DFT results

PbTiI6 in P-31c by r²SCAN+rVV10 → incompressibility 13 GPa
NaH in Fm-3m by r²SCAN+rVV10 → average volume per atom 13.5 Å^3/atom [measured: volume 14.53 Å³/atom (diffraction)]
IrPb<sub>2</sub>O<sub>6</sub> in P4<sub>2</sub>/mnm by r2SCAN meta-GGA → D<sub>calc</sub> 9.88 g/cm³, cohesive energy 4.25 eV atom⁻¹, N(E<sub>F</sub>) 0.103 per eV per atom
ordered Ba<sub>1.5</sub>Sr<sub>0.5</sub>C<sub>3</sub> in Pm, (10-1) surface by r²SCAN+rVV10 → E<sub>surf</sub> 0.63 J m-2
Sr2CaMoO6 in P21/c, neutral O vacancy, O-rich by r2SCAN meta-GGA → formation energy E<sub>f</sub> 4.79 eV
aluminium fluoride (AlF<sub>3</sub>) in P-1 by r2SCAN meta-GGA → D<sub>calc</sub> 3.17 g/cm³, formation energy with respect to competing phases 33 meV/atom, cohesive energy 5.39 eV atom⁻¹ [measured: AlF3 (R-3c): density 3.07 g/cm³ (288 to 298 K), cohesive energy 2067.5 kJ/mol, or 5.3571 eV per atom (298 K, standard enthalpy of atomisation)]
Li2MgSnSe4 in I-42m by derived from HSE06, and from the study of doping limits (r²SCAN+rVV10, against HSE06's band edges) → doping-limit window width 1.04 eV
GaIn<sub>5</sub>Rh<sub>3</sub>Te in Fmm2, (011) surface by r2SCAN meta-GGA → E<sub>surf</sub> 0.86 J m-2
delafossite silver aluminum oxide in R-3m by an optimally tuned hybrid with spin-orbit coupling → theoretical band gap 3.49 eV [measured: band gap 3.2 eV (3-layer polytype, powder, diffuse reflectance)]
ZnRe<sub>10</sub>Mo<sub>3</sub>W<sub>2</sub>Hf<sub>8</sub> in C2/m by DFT (PBEsol) → incompressibility 247 GPa
Pd<sub>3</sub>Nb in Pmmn, (101) surface by r2SCAN meta-GGA → E<sub>surf</sub> 2.11 J m-2
neodymium indate perovskite by r2SCAN meta-GGA → D<sub>calc</sub> 7.46 g/cm³, formation energy with respect to competing phases -20 meV/atom
emplectite (CuBiS<sub>2</sub>) by r²SCAN+rVV10 → net magnetic moment μ 0.00 Bohr magnetons per atom
Al<sub>14</sub>Co<sub>16</sub>SiB in Cm by DFT (PBEsol) → shear modulus 108 GPa, Young's modulus E 274 GPa
AlBeCo<sub>2</sub> in Fm-3m, (110) surface, no spin by r2SCAN meta-GGA → E<sub>surf</sub> 2.75 J m-2
Mo<sub>17</sub>O<sub>24</sub> in R-3 by r²SCAN+U → D<sub>calc</sub> 6.84 g/cm³, formation energy with respect to competing phases 154 meV/atom
A15 niobium-germanium by r2SCAN meta-GGA → heat of formation -0.34 eV atom⁻¹
Mg<sub>9</sub>Sb<sub>2</sub>Te<sub>6</sub> in P-42m by r²SCAN+rVV10 → average volume per atom 31.9 Å^3/atom
LiBaAl3N4 in I41/a by an estimate of Ce³⁺'s light (PBEsol ΔSCF and a learned potential's force constants, scaled to measurement) → estimated photon energy of 5d → 4f emission from trivalent cerium 2.33 eV
boron nitride (BN) in P6<sub>3</sub>mc by HSE06 hybrid DFT → heat of formation -1.28 eV atom⁻¹ [measured: BN (hexagonal, P63/mmc): formation enthalpy -254.4 kJ/mol (298 K)]
V<sub>2</sub>Mn<sub>23</sub>O<sub>50</sub> in C2/m by r²SCAN+U+rVV10 → D<sub>calc</sub> 4.56 g/cm³, formation energy with respect to competing phases 96 meV/atom
Ac<sub>3</sub>Ba<sub>2</sub>As<sub>2</sub>S<sub>3</sub> in I4/mmm by r2SCAN meta-GGA → incompressibility 57 GPa
Th<sub>4</sub>La<sub>2</sub>Ca<sub>3</sub>Sb<sub>9</sub> in Immm by r2SCAN meta-GGA → formation energy with respect to competing phases 3 meV/atom
copper(I) perrhenate (CuReO<sub>4</sub>) in I-4 by r²SCAN+U+rVV10 → heat of formation -1.43 eV atom⁻¹
Nd2Ni12P7 in P-6 by r2SCAN meta-GGA → incompressibility 176 GPa
PrAcAl2O6 in Fm-3m by r2SCAN meta-GGA → heat of formation -3.56 eV atom⁻¹
AgLi<sub>11</sub>F<sub>12</sub> in Pmmm by HSE06 hybrid DFT → theoretical band gap 5.36 eV
Mo<sub>2</sub>Ge<sub>2</sub>C in P6<sub>3</sub>/mmc by r2SCAN meta-GGA → theoretical band gap 0.00 eV
Cu3TaTeSeS2 in Cm, P(S) center by the study of a defect (r²SCAN, against HSE06's band edges) → defect formation energy at mid-gap under the most favorable growth conditions 0.69 eV
CrCa<sub>16</sub>Cs<sub>15</sub>I<sub>16</sub>Br<sub>32</sub> in Cm by r²SCAN0 → average volume per atom 39.3 Å^3/atom
GaBePTe in R3m by r²SCAN+rVV10 → shear modulus 49 GPa, Young's modulus E 119 GPa
Heusler VCo<sub>2</sub>Si, (331) surface by r2SCAN meta-GGA → E<sub>surf</sub> 2.63 J m-2